Calculated properties

Q: What does HSE06 hybrid DFT give for SrCaHf2N4 (space group P4mm) (remark: without LO-TO splitting)?
A: The highest zone-center phonon frequency is 762 cm-1.

Task: estimate the HSE06 hybrid DFT result for MoRuAu (space group Fmm2).
Answer: density of states within about 0.4 eV of the Fermi level 0.612 states/eV per atom

Task: estimate the PET-OMat-S (machine-learned potential) result for LuPdAs (space group Pnma).
Answer: bulk modulus 109 GPa

Q: What does r2SCAN meta-GGA give for La₂Ge₂Te (space group R-3m)?
A: The lattice constant a is 4.436 Å, the lattice constant c is 24.92 Å, the density is 6.458 g/cm³ and the mean distance to the nearest neighbour is 2.973 Å.

Q: What does r2SCAN meta-GGA give for Cs₄Ca₄SbPAs₂ (space group I4mm)?
A: The mean electronic relative permittivity is 5.415, the long-wavelength refractive index (mean over directions) is 2.327 and the birefringence (extraordinary less ordinary index) is -0.084.

Q: What does HSE12s give for BaMgAu2 (space group R-3m)?
A: The density of states within about 0.2 eV of the Fermi level is 0.441 states/eV per atom and the mean Fermi velocity is 6.987 10⁵ m/s.

Task: estimate the PET-OMat-S (machine-learned potential) result for Ti₃RuPt₂Fe₃Al₃ (space group Imm2).
Answer: shear modulus (Hill average) 95.44 GPa, Young's modulus (Hill average) 245.9 GPa, highest zone-centre vibration of the computed cell 364.6 cm⁻¹, energy of mixing from TiRuFeAl and TiPtFeAl in the F-43m structure -59.40 meV/atom, Poisson's ratio (Hill average) 0.288 and longitudinal speed of sound in a polycrystal 5.959 km/s

Task: estimate the DFT (PBEsol) result for Pd₃Pt₅ (space group Amm2).
Answer: density 18.04 g/cm³, mean distance to the nearest neighbour 2.720 Å, lattice constant a 4.623 Å, lattice constant b 5.458 Å, lattice constant c 9.448 Å and mean distance from Pd to its 12 nearest neighbours 2.764 Å

Q: What does r2SCAN meta-GGA give for YGa₂Ge₂ (space group P-3m1)?
A: The resistivity from phonons at 300 K (in the basal plane) is 19.59 μΩ cm, the resistivity from phonons at 300 K (along c) is 46.77 μΩ cm, the electron-phonon coupling constant λ is 0.429 and the electrons' mean free path at 300 K is 8.282 nm.

Task: estimate the vdW-DF-cx result for BaSr₃Ca₂O₆ (space group C2/m) (remark: doubtful).
Answer: hole mass (harmonic mean over directions) 0.850 m_e

Task: estimate the PET-OMat-S (machine-learned potential) result for TiTa₂Nb₃N₆ (space group P3m1).
Answer: volume 10.9 Å³/atom

Q: What does DFT-LDA give for BaLaAl₂O₆ (space group Fm-3m)?
A: The formation energy is -3.26 eV/atom.

Q: What does optB88-vdW give for zinc titanium nitride (space group I-42d) (+1.12% [001]/[100] shear strain)?
A: The calculated smallest direct gap is 2.545 eV.

Task: estimate the DFT (PBEsol) result for Rb2CdThSe4 (space group P2/m).
Answer: mean electron effective mass 0.24 m_e

Task: estimate the DFT (PBEsol) result for CsMg₄PAs₂ (space group P4/mmm) ((100) in-plane biaxial strain of +2%).
Answer: volume 26.5 Å³/atom

Q: What does r2SCAN meta-GGA give for wurtzite InSb (space group P63mc)?
A: The lattice constant a is 4.624 Å, the lattice constant c is 7.610 Å, the density is 5.574 g/cm³, the mean distance to the nearest neighbour is 2.837 Å, the shortest distance from In to its first shell of neighbours is 2.837 Å and the longest distance from In to its first shell of neighbours is 2.847 Å.
As measured, InSb (F-43m) has a density of 5.775 g/cm³ (298 K). As measured, InSb (P63mc) has a = 4.571, c = 7.522 Å (nanostructure, X-ray diffraction).

Q: What does r2SCAN+D3(BJ) give for VSn₂S₅Se (space group P3m1)?
A: The volume is 21.9 Å³/atom.

Task: estimate the PET-MAD-S 1.6 (machine-learned potential) result for Ga₂Al₄P₃As₃ (space group P3m1).
Answer: volume 21.7 Å³/atom

Q: What does optB86b-vdW give for Y₂GeC (space group R-3m) (using the Y₂SnC cell parameters)?
A: The density of states within about 0.2 eV of the Fermi level is 0.304 states/eV per atom and the mean Fermi velocity is 5.760 10⁵ m/s.

Q: What does vdW-DF3-opt1 give for xenon (space group P6₃/mmc) (P = 3 GPa)?
A: The volume is 42.1 Å³/atom.

Q: What does r2SCAN meta-GGA give for PdAg₅ (space group Cmmm) (remark: without LO-TO splitting)?
A: The highest zone-center phonon frequency is 174 cm-1.

Task: estimate the DFT (PBEsol) result for ScTl₂InCl₆ (space group R3).
Answer: static dielectric constant 14.4

Task: estimate the HSE06 hybrid DFT result for L12 FePd₃ ((110) in-plane biaxial strain of +4.5%).
Answer: volume 15.3 Å³/atom

Q: What does rev-vdW-DF2 give for Y₂Ge (space group R-3m)?
A: The volume is 29.8 Å³/atom.